First-principles data

formula, space group, functional, volume [Å³ per atom], measured
AgSnTe2 (silver tin telluride), No. 59, r2SCAN+rVV10, 27.3, -
VPd2Cu, I4/mmm, r²SCAN, 13.8, -
Na-In-Bi compound NaIn2Bi, No. 123, r²SCAN, 27.0, -
K4CdAsP, R3m, r²SCAN, 37.3, -
Mn2FeRuO6, R-3, r2SCAN+U, 10.7, -
CoPt4Zn5, P4/m, r²SCAN, 13.8, -
K3OsNb2O9, P63/mmc, r²SCAN, 12.8, -
Co2ClF3, No. 2, r2SCAN+U+rVV10, 13.9, -
V2OTe2, No. 139, r2SCAN+rVV10, 21.4, -
Ta-Ni-Ga compound Ta3Ni2Ga, No. 2, r²SCAN, 14.6, -
AlPO4, No. 181, r²SCAN, 14.2, AlPO4 (P3121): volume 12.89 Å³/atom (diffraction)
Ag2MgO2 (silver magnesium oxide), No. 92, r²SCAN, 14.3, -
RuMnLa2P2O2, No. 115, r²SCAN, 17.4, -
BaMnCuAsTe, P4/nmm, r²SCAN, 24.6, -
BaRu2Sb2 (barium ruthenium antimonide), No. 139, r²SCAN, 24.6, -
Ba10Ni5O17, Immm, r²SCAN, 16.0, -
LiMg2Si4N7, P21, HSE, 10.1, -
W2Ge, Pmma, r²SCAN, 18.4, -
Mo3N2H, No. 194, r²SCAN, 9.5, -
LiSrCuO2, C2/c, r²SCAN, 13.5, -
ZrTaN3 (zirconium tantalum nitride), No. 73, r²SCAN, 12.3, -
Sn3Se5, Pnma, r2SCAN+rVV10, 29.0, -
Mn2Ba2OSe2F2, No. 139, r²SCAN, 19.9, -
CsAuBr3 (cesium gold bromide), No. 12, r2SCAN+rVV10, 34.2, -